Task: estimate the DFT-HSE06 result for Rb2GeBr2F4 (I4/mmm).
Answer: calculated least direct gap 5.16 eV

Task: estimate the DFT-HSE06 result for ilmenite NaNbO<sub>3</sub>.
Answer: calculated least direct gap 5.59 eV and calculated band gap with spin-orbit coupling 5.59 eV
When NaNbO3 (Pbcm) is measured, the smallest direct gap is 4.45 eV (295 K, spectroscopic ellipsometry) and the band gap is 3.48 eV.

Task: estimate the DFT-HSE06 result for ZnIn<sub>3</sub>AsSe<sub>4</sub> (P1).
Answer: calculated least direct gap 1.67 eV, density 5.22 g/cm³ and energy above competing phases 5 meV/atom

Q: What does DFT-HSE06 give for Cd<sub>3</sub>Nb<sub>2</sub>O<sub>8</sub> (Cmce)?
A: The calculated least direct gap is 4.74 eV, the density is 5.70 g/cm³ and the energy above competing phases is 40 meV/atom.

Task: estimate the DFT-HSE06 result for Ag2HgGeTe3S (Cm).
Answer: calculated least direct gap 0.73 eV, density 6.21 g/cm³ and energy above competing phases 34 meV/atom

Q: What does DFT-HSE06 give for Gd<sub>3</sub>CuO<sub>6</sub> (P-1)?
A: The calculated least direct gap is 2.55 eV, the calculated band gap with spin-orbit coupling is 2.23 eV, the density is 7.82 g/cm³ and the energy above competing phases is 41 meV/atom.

Q: What does DFT-HSE06 give for Pr<sub>3</sub>O<sub>4</sub>Br (Cmcm) (remark: 4f levels left out)?
A: The calculated least direct gap is 5.23 eV.

Q: What does DFT-HSE06 give for CsAgNpS<sub>3</sub> (Cmcm)?
A: The calculated least direct gap is 2.04 eV.

Task: estimate the DFT-HSE06 result for Nd<sub>3</sub>GaO<sub>6</sub> (Cmc2<sub>1</sub>) (remark: 4f levels left out).
Answer: calculated least direct gap 5.48 eV and calculated band gap with spin-orbit coupling 5.30 eV

Task: estimate the DFT-HSE06 result for ordered CdTe<sub>0.8</sub>S<sub>0.2</sub> (R3m).
Answer: calculated least direct gap 1.11 eV

Q: What does DFT-HSE06 give for Nb<sub>2</sub>Se<sub>9</sub> (P-1)?
A: The calculated least direct gap is 1.52 eV.

Task: estimate the HSEsol result for Na<sub>2</sub>InAlTe<sub>4</sub> (I-4).
Answer: calculated least direct gap 2.57 eV and density 4.12 g/cm³

Q: What does DFT-HSE06 give for Cs<sub>3</sub>NbO<sub>4</sub> (Imm2)?
A: The calculated least direct gap is 4.76 eV, the calculated band gap with spin-orbit coupling is 4.75 eV, the density is 4.27 g/cm³ and the energy above competing phases is 22 meV/atom.

Q: What does HSE06+D3 give for WS<sub>2</sub> (R3m)?
A: The calculated least direct gap is 2.50 eV, the calculated band gap with spin-orbit coupling is 1.18 eV, the density is 8.21 g/cm³ and the energy above competing phases is -910 meV/atom.
Experiment gives it a smallest direct gap of 2.06 eV (3R, 77 K, A exciton transition energy, exciton binding not added), an optical gap of 2.07 eV (3R) and a density of 7.73 g/cm³ (3R).

Task: estimate the DFT-HSE06 result for ordered Mg<sub>0.8</sub>Hg<sub>0.2</sub>S (R3m).
Answer: calculated least direct gap 2.32 eV

Task: estimate the DFT-HSE06 result for ScInS<sub>3</sub> (R-3).
Answer: calculated least direct gap 2.81 eV